MoRh2Zn (space group Pmmm) by r2SCAN-L -> heat of formation -0.24 eV/atom
ScZn3GaO6 (space group R3m) by PET-MAD-S 1.6+D3(BJ) (machine-learned potential) -> minimum optical phonon frequency ω_min at the Γ point (imaginary modes negative) 59.49 cm⁻¹, mean phonon thermal conductivity κ_ph at a temperature of 300 K 19.47 W/m·K, κ_L (⊥ c, 300 K) 23.94 W/m·K, lattice thermal conductivity parallel to c (300 K) 10.53 W/m·K, orientation-averaged phonon thermal conductivity at room temperature for isotopically pure material 20.44 W/m·K
TaPd2Al (space group P4/mmm), +1% biaxial strain in the (001) plane by DFT (PBEsol) -> density of electronic states g(E) within roughly 0.2 eV on either side of the Fermi level 0.616 states/eV per atom, mean Fermi velocity ⟨v_F⟩ 5.336 10⁵ m/s, strain energy 1.929 meV atom⁻¹, average in-plane stress (σ_xx + σ_yy)/2 (tensile > 0) 1.964 GPa
ordered Ga0.5Al1.5NAs (space group P3m1) by DFT-LDA -> density of electronic states g(E) within roughly 0.2 eV on either side of the Fermi level 0.133 states/eV per atom
BeHg2ZnTe4 (space group R3m), +1.2% biaxial strain in the (10-10) plane by GW (G0W0 from r2SCAN) -> calculated minimum direct energy gap 0.704 eV
Ti2WNi (space group Fm-3m) by HSE06 hybrid DFT -> elastic stiffness coefficient c44 80.06 GPa, VRH Poisson's ratio 0.296, polycrystalline P-wave velocity 5.617 km/s, v_t (polycrystal) 3.024 km/s, Θ_D (elastic) 412.5 K
marcasite-type FeSe2 (space group Pnnm), at 8 GPa by DFT (PBEsol) -> Θ_D (elastic) 511.3 K [experiment: FeSe2 (Pnnm) at ambient pressure: Debye temperature = 366 K (calorimetric, low-temperature limit)]
CsRbK2Au2Sb2 (space group Pm), -1.5% biaxial strain in the (001) plane, other dimensions held by r2SCAN meta-GGA -> average nearest-neighbour interatomic distance 3.110 Å, minimum first-shell distance around Au 2.654 Å, maximum distance from Au to its first-shell neighbors 2.655 Å
MnZnGe (space group I4/mmm) by HSE12s (remark: doubtful) -> atomic volume 17.6 Å³ per atom
Ti4GaSn (space group C2/m) by HSE12s -> calculated energy band gap 0.00 eV
TaVCo2Sb2 (space group P-4m2) by optB86b-vdW -> density of electronic states g(E) within roughly 0.2 eV on either side of the Fermi level 0.852 states/eV per atom, spin polarization near the Fermi level 90.78 %, max. atomic spin moment m_s 1.757 μB
β-molybdenum digermanide (space group I4/mmm), -1.2% uniaxial strain along [100] by PET-MAD-S 1.6 (machine-learned potential) -> strain energy 1.755 meV atom⁻¹, uniaxial stress (tension positive) -3.239 GPa
Ca2VAsO7 (space group Cm), -0.5% uniaxial strain along [100] by r2SCAN meta-GGA -> atomic volume 14.5 Å³ per atom
Rb2In2PbSn (space group P4mm), +3.6% shear strain between [001] and [110] by r2SCAN meta-GGA -> minimum optical phonon frequency ω_min at the Γ point (imaginary modes negative) 28.55 cm⁻¹
Cu2ZnZrSe4 (space group I-42m), +1.5% shear strain between [001] and [100] by HSE06 hybrid DFT -> calculated minimum direct energy gap 1.807 eV
methane (space group I-43m), at 0.5 GPa by r2SCAN+D4 -> calculated energy band gap 8.64 eV
MgAgAl4 (space group C2/m) by PET-OMat-S (machine-learned potential) -> atomic volume 17.6 Å³ per atom
ordered InP0.75As0.25 (space group Pmm2) by LAK (remark: doubtful: it includes the strain energy of another functional's geometry) -> heat of formation -0.46 eV/atom
chalcopyrite silver gallium disulfide (space group I-42d), +1.5% uniaxial strain along [001] by WC -> strain energy 0.457 meV atom⁻¹, uniaxial stress (tension positive) 0.494 GPa
ordered In0.5Al0.5P (space group P3m1), at 4 GPa by GFN1-xTB (tight binding) (remark: without LO-TO splitting) -> highest phonon wavenumber at q = 0 (without LO–TO splitting) 406 cm⁻¹
AgCuHgSiTe4 (space group I-4) by r2SCAN meta-GGA (remark: without LO-TO splitting) -> highest phonon wavenumber at q = 0 (without LO–TO splitting) 342 cm⁻¹
MgN6 (space group Fddd) by r2SCAN meta-GGA -> minimum optical phonon frequency ω_min at the Γ point (imaginary modes negative) 25.85 cm⁻¹, mean clamped-ion dielectric constant 2.267, isotropically averaged refractive index n(λ → ∞) 1.506
TaAuZn4 (space group P6/mmm) by r2SCAN meta-GGA -> calculated energy band gap 0.00 eV
Co4GaAl2Sn (space group Pmmm) by HSE06 hybrid DFT (remark: doubtful) -> heat of formation -0.22 eV/atom
1T-hafnium(IV) selenide (space group P-3m1) by r2SCAN+D3(BJ) -> a 3.752 Å, cell parameter along the c axis 6.206 Å, density 7.383 g/cm3, average nearest-neighbour interatomic distance 2.667 Å, avg. distance from Se to its 3 NNs 2.667 Å [experiment: a = 3.748, c = 6.159 Å (octahedral coordination), density = 7.46 g/cm³]
TaPt2 (space group Immm) by PET-MAD-S 1.6 (machine-learned potential) -> heat of formation -0.79 eV/atom
YAg2Zn2 (space group I4/mmm) by HSEsol -> atomic volume 19.0 Å³ per atom
Cs2MgCdAsP (space group I212121) by WC (remark: doubtful: it includes the strain energy of another functional's geometry) -> heat of formation -0.66 eV/atom
3R-niobium(IV) sulfide (space group R3m), +4.5% shear strain between [11-20] and [0001] by rVV10 (remark: without LO-TO splitting) -> highest phonon wavenumber at q = 0 (without LO–TO splitting) 370 cm⁻¹ [experiment: unstrained NbS2 (3-layer polytype, R3m): highest zone-centre phonon = 450 cm⁻¹ (Raman spectroscopy)]
dhcp Pd (space group P63/mmc) by r2SCAN+rVV10 -> mean Fermi velocity ⟨v_F⟩ 2.439 10⁵ m/s, polarization-averaged intraband plasma energy 5.880 eV, in-plane Drude plasma frequency 6.409 eV, bulk resistivity × MFP, directional mean 4.815 10⁻¹⁶ Ω m², basal-plane resistivity scaling figure of merit (ρ_0λ) 4.157 10⁻¹⁶ Ω m², ρ × λ parallel to the c axis 7.048 10⁻¹⁶ Ω m² [experiment: Pd (Fm-3m): plasma energy = 5.5 eV, plasma energy = 6.5 eV (crystalline, Drude range up to 0.16 eV, damping 0.16 eV, optical)]
ordered Al0.5Ga0.5Se0.5S0.5 (space group Pm) by r2SCAN+D3(BJ) -> orientationally averaged effective hole mass (harmonic average) 0.477 m_e, highest phonon frequency at q = 0 for the cell used in the calculation 434.8 cm⁻¹, mixing energy relative to Ga2SeS and Al2SeS in the P2/m structure -23.47 meV atom⁻¹
Ga3Al3N2Sb4 (space group P3m1) by PET-MAD-S 1.6 (machine-learned potential) (remark: without LO-TO splitting) -> highest phonon wavenumber at q = 0 (without LO–TO splitting) 714 cm⁻¹